DFT results

formula	symmetry	system	functional	remark	volume [Å³/atom]	measured
Ba2MgCdZn2Se6	C2/m	+0.8% biaxial strain in the (010) plane	PET-MAD-S 1.6 (machine-learned potential)	-	26.0	-
La$_{2}$OsPd	Amm2	-	HISS	-	24.2	-
TiTaCr$_{4}$	F$\bar{4}$3m	under biaxial strain of +1% in the (110) plane	MACE-MPA-0 (machine-learned potential)	-	13.9	-
beta-beryllium oxide	-	under biaxial strain of +1.2% in the (001) plane	r2SCAN	-	7.3	unstrained BeO (P42/mnm): volume 6.97 Å³/atom (diffraction)
Mg4NiCu	I422	-	HSE06	-	17.6	-
Mn$_{4}$FeGa	C2/m	-	HSE06	doubtful	16.0	-
Al$_{3}$BN$_{2}$As$_{2}$	P3m1	-	HSE06	-	14.0	-
Ca2Mg3Ga	R-3m	-	r2SCAN	-	25.7	-
Hg$_{4}$SiGe$_{3}$	R3m	-	HSE06	-	26.4	-
GeSi$_{6}$C	R3m	-	PBEsol	-	18.0	-
Hf$_{3}$Nb$_{3}$Au$_{2}$	R32	-	r2SCAN	-	18.9	-
CaB$_{2}$HfO$_{6}$	R$\bar{3}$c	under biaxial strain of -1.2% in the (0001) plane	r2SCAN+SOC	-	11.2	-
FeIr$_{5}$	Cmmm	uniaxial strain ∥ [100]: -1.2%	r2SCAN	-	13.9	-
In$_{2}$Ga$_{2}$STe$_{3}$	P3m1	-	HSE06+D3(BJ)	-	29.1	-
Pt$_{2}$Zn$_{5}$Au	I4/mmm	-	PBEsol	-	14.4	-
VWIrAu	Pmmm	-	HSE12	-	14.6	-